{"formula": "NaLuS2", "sg": "R-3m", "case": "-3% biaxial strain in the (0001) plane", "xc": "GGA-PBEsol", "volume [Å³ per atom]": 20.3, "measured": "unstrained NaLuS2 (R-3m): volume 21.69 Å³/atom (300 K, diffraction)"}
{"formula": "anatase-type tin dioxide", "xc": "GGA-PBEsol", "mean lattice thermal conductivity at 300 K [W/(m K)]": 19.41, "lattice thermal conductivity across the c axis at 300 K [W/(m K)]": 22.01, "lattice thermal conductivity along the c axis at 300 K [W/(m K)]": 14.19, "mean lattice thermal conductivity at 300 K with a single isotope of each element [W/(m K)]": 19.86, "measured": "SnO2 (P42/mnm): thermal conductivity 30.3 W/(m K) (ceramic, 311 K, 98% SnO2, bulk density 6.62 g/cm3); SnO2 (rutile, P42/mnm): thermal conductivity 55 W/(m K) (in the basal plane); SnO2 (tetragonal, P42/mnm): thermal conductivity 51.4 W/(m K) (single crystal, along c, 298 K, laser flash)"}
{"formula": "intermetallic MoNi6Al", "sg": "P4/mmm, no. 123", "xc": "PET-OMat-S (machine-learned potential)", "volume [Å³ per atom]": 11.5}
{"formula": "PbAlBHfSe6", "sg": "R3, no. 146", "xc": "r²SCAN", "energy of formation [eV per atom]": -0.75}
{"formula": "Nb5Mn", "sg": "Cmmm", "xc": "MACE-MPA-0 (machine-learned potential)", "bulk modulus [GPa]": 171}
{"formula": "SrMoF6 (strontium molybdenum fluoride)", "sg": "P312, no. 149", "case": "-0.8% (11-20) biaxial strain", "xc": "HSE", "lowest optical phonon at the zone centre (negative if imaginary) [cm⁻¹]": 59.41}
{"formula": "MnRe3Ga4Si4 (manganese rhenium gallium silicide)", "sg": "I4mm, no. 107", "xc": "HISS", "theoretical band gap [eV]": 1.10}
{"formula": "BaCaW2O8 (barium calcium tungsten oxide)", "sg": "I-4m2, no. 119", "case": "at the lattice parameters of BaSrW2O8", "xc": "HSE", "remark": "without LO-TO splitting", "top optical phonon [cm⁻¹]": 984}
{"formula": "In3Ga4P6As", "sg": "R3m, no. 160", "case": "+1.5% (0001) biaxial strain", "xc": "HSE", "lowest optical phonon at the zone centre (negative if imaginary) [cm⁻¹]": 36.99}
{"formula": "BaMgSe2", "sg": "P63/mmc", "xc": "DFT-LDA", "remark": "doubtful: it includes the strain energy of another functional's geometry", "energy of formation [eV per atom]": -1.58}
{"formula": "In2BiSbS4", "sg": "P2/m, no. 10", "xc": "HISS", "remark": "doubtful: the gap is so narrow that the bands may be inverted", "hole mass (harmonic mean over directions) [m_e]": 0.084}
{"formula": "Sc2NiTl", "sg": "P4/mmm", "xc": "HSE", "density of states within about 0.2 eV of the Fermi level [states/eV per atom]": 0.339, "mean Fermi velocity [10⁵ m/s]": 7.013, "shear modulus (Hill average) [GPa]": 41.40, "Young's modulus (Hill average) [GPa]": 107.0, "elastic constant C11 [GPa]": 148.4, "elastic constant C12 [GPa]": 58.32}